DFT results

- ordered In0.25Ga0.75Se0.5S0.5 (space group #156), germanium dopant on a gallium site (next to 1 Ga and 3 S), Ge doping level: 8.33%: PBE+D3(BJ) cell length a 3.768 angstrom, c-axis lattice parameter 15.95 angstrom, ⟨d⟩ from the doped site to its 4 NNs 2.468 angstrom, per-atom volume change ΔV/V_0 1.151 %
- ordered W0.25Mo0.75S2 (space group #25), nitrogen dopant on a sulfur site (site 1 of 4), sublattice concentration 1/16: PBE+D3(BJ) cell length a 3.139 angstrom, unit-cell edge length b 12.02 angstrom, c-axis lattice parameter 5.439 angstrom, ⟨d⟩ from the doped site to its 3 NNs 2.004 angstrom, per-atom volume change ΔV/V_0 -1.313 %
- SnSe2 (space group #180): PBE cell length a 7.466 angstrom, c-axis lattice parameter 8.014 angstrom, mass per unit volume 3.562 g cm⁻³, mean nearest-neighbor separation 2.582 angstrom, min. internuclear distance 2.582 angstrom; vs measured: SnSe2 (trigonal, P-3m1): density = 6.01 g/cm³
- ordered Mg0.75Zn0.25S (space group #221), silver dopant on a zinc site, sublattice concentration 1/4: PBEsol cell length a 5.151 angstrom, ⟨d⟩ from the doped site to its 6 NNs 2.666 angstrom, per-atom volume change ΔV/V_0 0.671 %
- ordered Sc0.4In0.2Al0.4N (space group #160), lead dopant on an indium site, sublattice concentration 1/4: PBEsol cell length a 3.083 angstrom, c-axis lattice parameter 37.94 angstrom, ⟨d⟩ from the doped site to its 6 NNs 2.316 angstrom, per-atom volume change ΔV/V_0 0.983 %
- Ga3As2Sb (space group #156), sulfur dopant on an arsenic site (site 1 of 2), sublattice concentration 1/8: r2SCAN cell length a 4.147 angstrom, c-axis lattice parameter 10.05 angstrom, ⟨d⟩ from the doped site to its 4 NNs 2.519 angstrom, per-atom volume change ΔV/V_0 0.603 %
- CuPt-ordered Ga2PAs (space group R3m): PBEsol cell length a 3.923 angstrom, c-axis lattice parameter 19.23 angstrom
- Pt6Ge2Si (space group #174): PBEsol cell length a 6.663 angstrom, c-axis lattice parameter 3.493 angstrom, mass per unit volume 16.61 g cm⁻³, mean nearest-neighbor separation 2.461 angstrom, avg. distance from Ge to its 3 NNs 2.481 angstrom
- MoTaSTe3 (space group #156), bismuth dopant on a tellurium site (site 3 of 3), Bi doping level: 16.7%: PBE+D3(BJ) cell length a 3.442 angstrom, c-axis lattice parameter 13.41 angstrom, ⟨d⟩ from the doped site to its 3 NNs 2.955 angstrom, per-atom volume change ΔV/V_0 -0.448 %
- 9R Li (space group #166): PBEsol cell length a 3.079 angstrom, c-axis lattice parameter 22.38 angstrom; vs measured: a = 3.101, c = 22.765 Å (20 K, diffraction)
- cubic Co3O4, aluminum dopant on a cobalt site (4-fold site), sublattice concentration 1/12: PBE cell length a 8.101 angstrom, ⟨d⟩ from the doped site to its 4 NNs 1.826 angstrom, per-atom volume change ΔV/V_0 -0.495 %
- ZnTe (space group F-43m): PBEsol cell length a 6.057 angstrom; vs measured: a = 6.101 Å